First-principles data

PtLi<sub>3</sub> (Fm-3m) by LDA (remark: without LO-TO splitting) → highest phonon wavenumber at q = 0 (without LO–TO splitting) 453 1/cm
lithium indium oxide (R-3m), +1.5% axial strain in the [0001] direction by PBE+D3(BJ) (remark: without LO-TO splitting) → highest phonon wavenumber at q = 0 (without LO–TO splitting) 476 1/cm
rhombohedral barium titanium oxide, -0.8% axial strain in the [0001] direction by PBE (remark: doubtful) → hole effective mass (harmonic mean over directions) 1.488 m₀
ordered Ge<sub>0.25</sub>Si<sub>0.75</sub>O<sub>2</sub> (P3), (0001) in-plane biaxial strain of -0.5% by PET-OMAD-S (machine-learned potential) → energy relative to the unstrained structure 0.152 meV/atom, average in-plane stress (σ<sub>xx</sub> + σ<sub>yy</sub>)/2 (tensile > 0) -0.302 GPa
BiSbS<sub>3</sub> (C2) by PBEsol → average electron effective mass 0.29 m₀
SnPbTl<sub>2</sub>ICl<sub>5</sub> (Pmmm) by PW91 (remark: doubtful: it includes the strain energy of another functional's geometry) → heat of formation -0.95 eV atom⁻¹
ordered W<sub>0.25</sub>Mo<sub>0.75</sub>O<sub>2</sub> (P-6m2), +2% strain along the [1-100] axis, no transverse cell relaxation by rev-vdW-DF2 → computed E<sub>g</sub>^dir 1.148 eV
ordered Sn<sub>0.5</sub>Ge<sub>0.5</sub>Si<sub>2</sub>N<sub>4</sub> (Pm) by GFN1-xTB (tight binding) (remark: doubtful) → hole effective mass (harmonic mean over directions) 2.124 m₀
MnBr2 (C2/m) by HSEsol → computed bandgap 4.27 eV [measured: MnBr2 (P-3m1): band gap = 5.1 eV (film, 2 layers, 1.7 K, scanning tunnelling spectroscopy)]
AuTi<sub>3</sub>La<sub>2</sub>Si<sub>4</sub> (P-4m2), in the La<sub>2</sub>Mn<sub>3</sub>AuSi<sub>4</sub> lattice by LDA (remark: doubtful) → average DOS within approximately ±0.2 eV of the Fermi level 0.804 states/eV per atom
PdPtSbI (P3m1) by SevenNet-0 (machine-learned potential) → elastic modulus C<sub>11</sub> 109.6 GPa, elastic modulus C<sub>12</sub> 111.9 GPa, elastic modulus C<sub>13</sub> 90.69 GPa, elastic modulus C<sub>33</sub> 115.8 GPa, elastic modulus C<sub>44</sub> 14.72 GPa
AlGa<sub>5</sub>N<sub>5</sub>Sb (Cm) by PBEsol → heat of formation -0.49 eV atom⁻¹
ordered Rb<sub>0.5</sub>K<sub>0.5</sub>Cl (P4/mmm), +1% axial strain in the [100] direction by MACE-MPA-0 (machine-learned potential) → energy relative to the unstrained structure 0.255 meV/atom, σ (uniaxial, tension positive) 0.235 GPa
ordered Hg<sub>0.5</sub>Zn<sub>0.5</sub>S (Cm), (010) in-plane biaxial strain of -0.75% by r2SCAN → energy relative to the unstrained structure 0.872 meV/atom, average in-plane stress (σ<sub>xx</sub> + σ<sub>yy</sub>)/2 (tensile > 0) -0.767 GPa
SnSi<sub>2</sub>Ge<sub>3</sub> (Cc), (001) in-plane biaxial strain of -1.5% by GFN1-xTB (tight binding) → volume per atom 23.9 Å³/atom
ordered Ge<sub>0.5</sub>Sn<sub>0.5</sub>O<sub>2</sub> (Cmmm) by GW (G₀W₀@LDA) → computed E<sub>g</sub>^dir 2.862 eV